Computed values

PBEsol run on rocksalt PbTe (space group Fm-3m, cubic) finished: shear modulus (Hill average) = 27.12 GPa, Young's modulus (Hill average) = 67.75 GPa, elastic constant C11 = 125.6 GPa, elastic constant C12 = 4.72 GPa, elastic constant C44 = 14.79 GPa, Poisson's ratio (Hill average) = 0.249; vs measured: shear modulus 23.1 GPa, Young's modulus 58 GPa, C11 107.95 GPa (altaite, 298 K), C12 7.7 GPa (single crystal, 298 K, adiabatic), C44 13.43 GPa (altaite, 298 K), Poisson's ratio 0.26
r²SCAN run on hcp Lu, biaxial ε∥ = +1%, (0001) plane finished: resistivity times mean free path, ρλ (in the basal plane) = 15.59 10⁻¹⁶ Ω m², resistivity times mean free path, ρλ (along c) = 6.041 10⁻¹⁶ Ω m², energy relative to the unstrained cell = 2.072 meV/atom, mean in-plane stress, positive in tension = 1.140 GPa
r²SCAN run on GeMgO₃ (space group R-3c, rhombohedral) finished: calculated band gap = 3.25 eV; vs measured: GeMgO3 (Pbca): optical gap 5.68 eV (polycrystal, 295 K, diffuse reflectance)
MACE-MPA-0 (machine-learned potential) run on CoCu₂Ti (space group P4mm, tetragonal) finished: bulk modulus = 158 GPa
PBE run on L12 Ga₃Sc finished: volume = 17.5 Å³/atom; vs measured: volume 17.17 Å³/atom (diffraction)
PET-OMAD-S (machine-learned potential) run on B2 AuLu finished: bulk modulus = 96 GPa
r²SCAN run on CNNbTi (space group I4₁md, tetragonal) finished: formation energy = -1.26 eV/atom
PET-MAD-S 1.6 (machine-learned potential) run on AlAsNP (space group Pmm2, orthorhombic) finished: formation energy = -0.15 eV/atom
MS2 run on cubic AsB (space group F-43m, cubic), biaxial ε∥ = -0.8%, (111) plane finished: volume = 13.4 Å³/atom; vs measured: unstrained AsB (F-43m): volume 13.63 Å³/atom (diffraction)
PBEsol run on CrB-type VB (space group Cmcm) finished: density of states within about 0.2 eV of the Fermi level = 0.291 states/eV per atom, mean Fermi velocity = 4.020 10⁵ m/s, Drude plasma energy (mean over directions) = 4.219 eV, resistivity times mean free path, ρλ (mean over directions) = 12.58 10⁻¹⁶ Ω m²
r²SCAN run on GeMo (space group P-6m2, hexagonal) finished: phonon-limited resistivity at 300 K = 15.0 μΩ cm
PBEsol run on dolomite C₂CaMgO₆ finished: lattice constant a = 4.818 Å, lattice constant c = 15.85 Å, density = 2.882 g/cm³, mean distance to the nearest neighbour = 1.480 Å, shortest distance from Ca to its first shell of neighbours = 2.369 Å, longest distance from Ca to its first shell of neighbours = 2.369 Å; vs measured: a = 4.807, c = 16.003 Å (dolomite, natural crystal, Mg site 1% Ca), density 2.86 g/cm³ (dolomite, 298 K, specific gravity)
PBEsol run on AlCaHSi (space group P3m1, trigonal), biaxial ε∥ = -3%, (0001) plane finished: volume = 16.2 Å³/atom
PBEsol run on Ge2Sn (space group I41/amd) (remark: without LO-TO splitting) finished: highest zone-center phonon frequency = 242 cm-1
SevenNet-l3i5 (machine-learned potential) run on 2H-SiC (space group P63mc), +3% biaxial strain in the (0001) plane, other dimensions held finished: energy relative to the unstrained cell = 30.67 meV/atom, mean in-plane stress, positive in tension = 14.81 GPa
PBEsol run on AlNiPt (space group I4mm, tetragonal) finished: bulk modulus = 207 GPa
LDA run on CInTi₂ MAX phase finished: density of states within about 0.2 eV of the Fermi level = 0.307 states/eV per atom
PBEsol run on D022 Al₃Ti (space group I4/mmm, tetragonal) finished: density of states within about 0.2 eV of the Fermi level = 0.430 states/eV per atom, mean Fermi velocity = 4.644 10⁵ m/s, shear modulus (Hill average) = 92.07 GPa, Young's modulus (Hill average) = 216.7 GPa, elastic constant C11 = 201.9 GPa, elastic constant C12 = 90.08 GPa; vs measured: shear modulus 93 GPa (tI8, polycrystal, average of single-crystal constants), Young's modulus 215.7 GPa (D0_22), C11 217.7 GPa (tetragonal, single crystal), C12 57.7 GPa (tetragonal, single crystal)
PBEsol run on L21 AlCu₂Zr finished: elastic Debye temperature = 373.9 K
PBEsol run on AgAuInSn (space group P3m1, trigonal), in the InAuPdSn lattice finished: phonon-limited resistivity at 300 K = 11.0 μΩ cm
PBEsol run on B2 MgY (space group Pm-3m, cubic) finished: phonon-limited resistivity at 300 K = 47.3 μΩ cm
PBEsol run on hcp Mg finished: density = 1.796 g/cm³, mean distance to the nearest neighbour = 3.148 Å, lattice constant a = 3.188 Å, lattice constant c = 5.106 Å, mean distance from the Mg site to its 12 nearest neighbours = 3.168 Å; vs measured: density 1.74 g/cm³ (hex), a = 3.209, c = 5.211 Å (hcp, 298 K)
PBEsol run on GaInP₂ (space group P3m1, trigonal) finished: mean electron effective mass = 0.09 m_e; vs measured: GaInP2 (alloy, F-43m): electron mass 0.092 m_e (film, optically detected cyclotron resonance)
PBE+D3(BJ) run on CuMgP (space group P6₃/mmc, hexagonal) finished: calculated band gap = 0.00 eV